First-principles data

| compound | space group | system | theory | remark | top optical phonon [cm-1] | measured |
|---|---|---|---|---|---|---|
| In5PAs2Sb2 | No. 12 | +2.25% shear strain between [001] and [010] | GGA-PBEsol | without LO-TO splitting | 227 | - |
| AsS2 | No. 12 | on the lattice of SbS2 | PBEsol+D3(BJ) | without LO-TO splitting | 465 | - |
| VCo3Al2 | P4/mmm | on the lattice of VCo3Ga2 | HSE | without LO-TO splitting | 378 | - |
| ZrNi2P2 | I4/mmm | -1% biaxial strain in the (100) plane | GGA-PBEsol | without LO-TO splitting | 474 | - |
| TiW2Ga | No. 123 | - | PET-OMat-S (machine-learned potential) | without LO-TO splitting | 317 | - |
| CuAg2Pd | No. 139 | - | optB88-vdW | without LO-TO splitting | 188 | - |
| TlLiCd3O4 | No. 8 | on the lattice of CsLiCd3O4 | r²SCAN | without LO-TO splitting | 522 | - |
| In2Ga2AsSbP2 | No. 6 | - | PET-OMAD-S (machine-learned potential) | without LO-TO splitting | 347 | - |
| SrAgO2 | No. 123 | +1.6% uniaxial strain along [001] | BEEF-vdW | without LO-TO splitting | 514 | - |
| TiTa2C3 | Immm | - | GGA-PBEsol | without LO-TO splitting | 682 | - |
| CsK2Au3Br6 | C2/m | - | GGA-PBEsol | without LO-TO splitting | 255 | - |
| TiMo5 | No. 65 | on the lattice of VMo5 | GGA-PBEsol | without LO-TO splitting | 298 | - |
| rhombohedral Bi2Te3 | - | -3.6% uniaxial strain along [1-100], other dimensions held | GFN1-xTB (tight binding) | without LO-TO splitting | 186 | unstrained Bi2Te3 (R-3m): highest zone-centre phonon 134 cm⁻¹ (single crystal, 298 K, A1g Raman mode, bulk, Raman spectroscopy) |
| Nb3Cu2 | No. 139 | - | HSE | without LO-TO splitting | 257 | - |
| Rb4H2O2BrCl | No. 6 | - | GGA-PBEsol | without LO-TO splitting | 3648 | - |
| Hg2Cd2Se3Te | Pm | +1.5% biaxial strain in the (100) plane | Stillinger-Weber (force field) | without LO-TO splitting | 236 | - |
| Al5NAs4 | No. 44 | - | r²SCAN | without LO-TO splitting | 658 | - |
| Ge3Si3C2 | No. 8 | - | r²SCAN | without LO-TO splitting | 750 | - |
| Sn2GeSi | C2 | - | PET-MAD-S 1.6 (machine-learned potential) | without LO-TO splitting | 430 | - |
| Ti2S | No. 194 | on the lattice of Ti2Se | optB88-vdW | without LO-TO splitting | 276 | - |
| Cs2SrF4 | No. 139 | +1% biaxial strain in the (001) plane | HISS+SOC | without LO-TO splitting | 340 | - |
| Nb2WMo | No. 123 | - | GGA-PBEsol | without LO-TO splitting | 267 | - |
| Zr4PdZn | No. 65 | - | GGA-PBEsol | without LO-TO splitting | 215 | - |
| V3GaO8 | No. 8 | -1.2% uniaxial strain along [010] | GGA-PBEsol | without LO-TO splitting | 926 | - |
| In3RhGa2 | No. 71 | - | HSE | without LO-TO splitting | 198 | - |
| W3MoS3Se5 | No. 156 | -1% biaxial strain in the (0001) plane | PET-OMAD-S+D3(BJ) (machine-learned potential) | without LO-TO splitting | 425 | - |
| Ca2CuO3 | Immm | - | vdW-DF-cx | without LO-TO splitting | 667 | highest zone-centre phonon 670 cm⁻¹ (powder, FTIR transmission) |
| GaAlB2Sb4 | Amm2 | - | SevenNet-l3i5 (machine-learned potential) | without LO-TO splitting | 425 | - |
| Pt2Cu2AsPS4 | No. 8 | at 8 GPa | GGA-PBEsol | without LO-TO splitting | 464 | - |
| LuSbO4 | No. 12 | - | SevenNet-l3i5 (machine-learned potential) | without LO-TO splitting | 838 | - |
| half-Heusler NaZnSb | - | - | PET-OMat-S (machine-learned potential) | without LO-TO splitting | 176 | - |
| CaPdRuGe2 | No. 119 | - | r²SCAN | without LO-TO splitting | 257 | - |